DFT results

CsCl-type YAu was studied in PBEsol, where its average volume per atom equals 22.4 Å^3/atom. As measured, it has a volume of 22.54 Å³/atom (diffraction).
Within MACE-MPA-0+D3(BJ) (machine-learned potential), trigonal Al₄Te₂SeS (P3m1, trigonal) (remark: without LO-TO splitting) is found to have a highest-frequency Γ mode without LO–TO splitting of 400 cm^-1.
trigonal ZrNbN₂ (P3m1, trigonal) was studied in PBE (remark: doubtful: it includes the strain energy of another functional's geometry), where its E_form equals -1.41 eV atom⁻¹.
Within PBEsol, monoclinic Pb₆SSe₂Te₃ (C2/m, monoclinic) ((001) plane strained biaxially by +3.6%, remaining dimensions unchanged) is found to have an E_strain of 25.03 meV per atom and a mean in-plane stress (negative in compression) of 3.425 GPa.
Within AM05, tetragonal RuMo₂Pd (P4/mmm, tetragonal) (remark: doubtful: it includes the strain energy of another functional's geometry) is found to have an E_form of 0.24 eV atom⁻¹.
chalcopyrite silver thiogallate ((001)-plane biaxial strain: -1%) was studied in PBE, where its m_h* (harmonic average over directions) equals 0.390 m_0, its E_strain equals 0.945 meV per atom and its mean in-plane stress (negative in compression) equals -0.632 GPa.
La4HfTi3O14 (R-3m) (-3.6% biaxial strain in the (0001) plane, other dimensions held) was studied in PBE, where its m_h* (harmonic average over directions) equals 0.660 m_0, its E_strain equals 50.38 meV per atom and its mean in-plane stress (negative in compression) equals -17.83 GPa.
Within PET-OMat-S (machine-learned potential), tetragonal SrVP₂ (I4/mmm, tetragonal) is found to have a compression modulus of 73 GPa.
Within PET-OMat-S (machine-learned potential), fluorite-type cobalt disilicide (Fm3̄m, cubic) is found to have a softest optical mode frequency at q = 0 (negative if unstable) of 318.8 cm^-1.
rhombohedral Co₃PdSi₄ (R3, rhombohedral) was studied in PBE, where its crystallographic density D_x equals 7.005 g/cm^3, its average nearest-neighbour interatomic distance equals 2.349 Å, its a equals 6.389 Å, its c lattice constant equals 7.957 Å and its mean bond length between the Pd site and its 13 nearest neighbours equals 2.624 Å.
Within PET-MAD-S 1.6 (machine-learned potential), monoclinic YSc₂AlN₄ (C2/m, monoclinic) is found to have a Voigt–Reuss–Hill shear modulus of 134.8 GPa and a VRH-averaged elastic modulus E of 324.6 GPa.
GaAlN2 (P3m1) was studied in GW (G0W0@PBE), where its computed minimum direct band gap equals 3.847 eV.